Computed values

* Ti₂Cr₂C₃ (C2/m): revTPSS density of states within about 0.2 eV of the Fermi level 0.670 states/eV per atom
* Cu (Fm-3m): DFT (r2SCAN) density of states within about 0.2 eV of the Fermi level 0.283 states/eV per atom, mean Fermi velocity 11.51 10⁵ m/s, shear modulus (Hill average) 58.00 GPa, Young's modulus (Hill average) 155.5 GPa, elastic constant C11 199.7 GPa, elastic constant C12 143.5 GPa [lab value: shear modulus 46.4 GPa (fcc), Young's modulus 123 GPa (fcc), C11 176 GPa (fcc), C12 121.6 GPa (fcc, 300 K, resonant ultrasound spectroscopy)]
* Zr₆CrSb₂ (P-62m), -0.5% uniaxial strain along [1-100]: MVS density of states within about 0.2 eV of the Fermi level 0.864 states/eV per atom
* CrMn2Co (Fm-3m): DFT (r2SCAN) density of states within about 0.2 eV of the Fermi level 1.091 states/eV per atom, mean Fermi velocity 1.903 10⁵ m/s, spin polarisation near the Fermi level 67.05 %, largest spin moment on one atom 3.408 μB
* CrP (I4₁md): DFT-PBEsol density of states within about 0.2 eV of the Fermi level 0.965 states/eV per atom, mean Fermi velocity 2.297 10⁵ m/s
* Pd₆Cd (R-3), on the lattice of Pd6In: HISS density of states within about 0.2 eV of the Fermi level 0.700 states/eV per atom
* LaRuSn (P4/nmm): MS0 density of states within about 0.2 eV of the Fermi level 0.919 states/eV per atom
* ordered TiSe₁.₅Te₀.₅ (R3m): rVV10 density of states within about 0.2 eV of the Fermi level 0.635 states/eV per atom